DFT results

[DFT-LDA] Y2ZrO5 [P-1, #2] (remark: without LO-TO splitting): highest-frequency Γ mode without LO–TO splitting = 721 cm-1
[HSE06 hybrid DFT] elpasolite Rb2KInF6 (remark: without LO-TO splitting): highest-frequency Γ mode without LO–TO splitting = 515 cm-1; vs experiment: highest zone-centre phonon = 507 cm⁻¹ (Raman scattering)
[r2SCAN+rVV10] beryllium fluoride (BeF2) [P63mc, #186] (remark: without LO-TO splitting): highest-frequency Γ mode without LO–TO splitting = 980 cm-1
[r2SCAN+rVV10] TlCuMgTe2 [I-4m2, #119] (remark: without LO-TO splitting): highest-frequency Γ mode without LO–TO splitting = 287 cm-1
[r2SCAN+rVV10] bismuth tribromide (BiBr3) [C2/m, #12] (remark: without LO-TO splitting): highest-frequency Γ mode without LO–TO splitting = 168 cm-1
[r2SCAN meta-GGA] HgSCN [Pnnm, #58] (remark: without LO-TO splitting): highest-frequency Γ mode without LO–TO splitting = 2131 cm-1
[r2SCAN+rVV10] Pb2CdO2Cl2 [C2/m, #12] (remark: without LO-TO splitting): highest-frequency Γ mode without LO–TO splitting = 478 cm-1
[r2SCAN+rVV10] ReSi2CN3 [R3m] (remark: without LO-TO splitting): highest-frequency Γ mode without LO–TO splitting = 1057 cm-1
[r2SCAN+rVV10] NaLiY2F8 [Cmcm, #63] (remark: without LO-TO splitting): highest-frequency Γ mode without LO–TO splitting = 567 cm-1
[r2SCAN+rVV10] NbMoO5Cl [Pm, #6] (remark: without LO-TO splitting): highest-frequency Γ mode without LO–TO splitting = 1031 cm-1
[r2SCAN meta-GGA] KScS2 [R-3m, #166] (remark: without LO-TO splitting): highest-frequency Γ mode without LO–TO splitting = 336 cm-1
[r2SCAN+D4] ordered Hg0.5Cd0.5O [C2/m, #12] (remark: without LO-TO splitting): highest-frequency Γ mode without LO–TO splitting = 624 cm-1
[r2SCAN meta-GGA] Bi2(CN2)3 [R-3c] (remark: without LO-TO splitting): highest-frequency Γ mode without LO–TO splitting = 2200 cm-1
[r2SCAN+rVV10] HgZn2S3 [Cmc21, #36] (remark: without LO-TO splitting): highest-frequency Γ mode without LO–TO splitting = 336 cm-1
[r2SCAN meta-GGA] BaThN2 [P63/mmc, #194] (remark: without LO-TO splitting): highest-frequency Γ mode without LO–TO splitting = 497 cm-1
[r2SCAN meta-GGA] orthorhombic distrontium silicide (remark: without LO-TO splitting): highest-frequency Γ mode without LO–TO splitting = 235 cm-1